In the lab, La2Cu2O5 (Pbam) shows a = 5.535, b = 10.449, c = 3.873 Å (10 K, diffraction, on the paper's own axes). r2SCAN gives La2Cu2O5 [Pbam] ((100) in-plane biaxial strain of +1.6%) a length of lattice vector a of 5.350 Å, a cell parameter along the b axis of 10.67 Å, a unit cell dimension c of 3.957 Å, a theoretical density of 7.129 g/cm³, an average distance from each atom to its closest neighbor of 2.035 Å and a minimum first-shell distance around Cu of 1.890 Å.
HSE06 predicts that TiPd2 [I4/mmm] (uniaxial strain ε = -1.5% along [100]) has a density of states within about 0.2 eV of the Fermi energy of 0.408 states/eV per atom and a ⟨vF⟩ of 4.910 10⁵ m/s.
HSE06 gives Fr2PtF6 [Fm-3m] (using the Fr2NiF6 cell parameters) a calculated Eg^dir of 5.080 eV and a median ħω of optical transitions of 13.81 eV.
LAK gives Sc2TiIn [P4/mmm] an E_form of -0.2 eV/atom.
PET-OMat-S (machine-learned potential) predicts that MgCd3Ga5 [Fmm2] (+1.2% shear strain between [100] and [001]) has a strain-induced change in total energy of 0.076 meV per atom and a σ_shear of 0.087 GPa.
As measured, Fe3(CO)12 (P21/c) has a formation enthalpy of -1849 kJ/mol (298 K, high-temperature microcalorimetry). rev-vdW-DF2 gives FeC4O4 [Ibam] an E_form of -0.7 eV/atom.
HSE06 predicts that TiOF [P41212] (on the lattice of VOF) has a max. atomic spin moment ms of 0.726 μ_B.
MACE-MPA-0 (machine-learned potential) predicts that ScZrTaO6 [P42nm] has an E_form of -3.4 eV/atom.
r2SCAN gives ZrNbGaC [P-6m2] a density of states within about 0.2 eV of the Fermi energy of 0.323 states/eV per atom, a Hill shear modulus of 100.2 GPa, an E_Hill of 249.7 GPa, an elastic constant C11 of 290.0 GPa, an elastic constant C12 of 97.58 GPa and an elastic constant C13 of 108.7 GPa.
HSE06+D3 predicts that SiCl3 [R-3] (at 0.5 gigapascals) has a calculated Eg^dir of 6.538 eV and a median ħω of optical transitions of 11.19 eV.
PBEsol predicts that Mn3Pt4In [I4/mmm] (remark: not the ground state) has an E_form of -0.3 eV/atom.
HISS gives YSn3 [I4/mmm] a density of states within about 0.4 eV of the Fermi energy of 0.369 states/eV per atom.
r2SCAN gives SrCoCdGa2 [P4/mmm] (using the SrCoZnGa2 cell parameters) (remark: doubtful: the cells may be in different spin or electronic states, so their differences needn't come from the stated change) a magnetic moment per atom of 0.2 μB per atom.
As measured, Bi (R-3m) has a smallest direct gap of 0.01 eV (semimetal, gap at L point, approximate). LDA gives rhombohedral Bi [R-3m] a calculated band gap of 0.0 eV.
SevenNet-0 (machine-learned potential) gives ordered Fe3Ga0.5In0.5 [P4/mmm] an elastic constant C44 of 82.96 GPa and a νH of 0.354.
rSCAN predicts that C2H10N2OSe3W [P21/c] has a harmonic mean of the directional hole effective masses of 3.168 m_0.
Measurements on unstrained CdSnO3 (ilmenite, R-3) find a band gap of 3.07 eV. r²SCAN+D3(BJ)-ATM gives ilmenite CdSnO3 [R-3] (under uniaxial strain of +2.4% in the [1-100] direction, other dimensions fixed) a calculated band gap of 1.7 eV.
MACE-MPA-0 (machine-learned potential) predicts that Sn3Ge3Se5Te [P3m1] has an E_form of -0.3 eV/atom.
PET-MAD-S 1.6 (machine-learned potential) predicts that Ba3SiAlSn2 [Imm2] has an average volume per atom of 35 Å^3/atom.
HSE06 predicts that La2Zr2O7 pyrochlore ((001) in-plane biaxial strain of +2%) has an electron effective mass of 0.80 m_0.
HSE06 gives ordered W0.75Mo0.25O3 [I4mm] (at 6 gigapascals) an average volume per atom of 13 Å^3/atom.
r2SCAN gives BiAuF6 [Fm-3m] a density of states within about 0.2 eV of the Fermi energy of 0.454 states/eV per atom.
PET-OMAD-S (machine-learned potential) gives V2CrFe [Fm-3m] (strained +1.5% in shear between [110] and [001]) a strain-induced change in total energy of 0.616 meV per atom and a σ_shear of 1.133 GPa.
HSE06 predicts that Hf5Mn4Cu [P4/mmm] (uniaxial strain ε = +1.2% along [110]) has a calculated band gap of 0.0 eV.
MS2 predicts that ordered Y2Ga0.5Al0.5N3 [C2/m] has a calculated Eg^dir of 1.707 eV.
HSE12 predicts that Fe6InSb [P4/mmm] ((001) in-plane biaxial strain of +3.6%) has a calculated band gap of 0.0 eV.
Experimentally, C12H6N2O2S (P21/c) has a volume of 10.99 Å³/atom (120 K, diffraction). r²SCAN+D4 predicts that C12H6N2O2S [P21/c] has an average volume per atom of 11 Å^3/atom.
r²SCAN+SOC gives CaAu5Si2 [Immm] (uniaxial strain ε = -0.5% along [010]) a density of states within about 0.2 eV of the Fermi energy of 0.300 states/eV per atom.
r²SCAN+rVV10 gives AuIn2SnBi [P3m1] an average volume per atom of 27 Å^3/atom.
PBEsol gives MnRh2S4 [Fd-3m] a magnetic moment per atom of 0.0 μB per atom.
r2SCAN predicts that KNaSr2Cl6 [R3] (-1.6% biaxial strain in the (10-10) plane) (remark: doubtful) has a harmonic mean of the directional hole effective masses of 1.627 m_0.
v2-sregTM gives TiIrO3 [R-3m] a magnetic moment per atom of 0.2 μB per atom.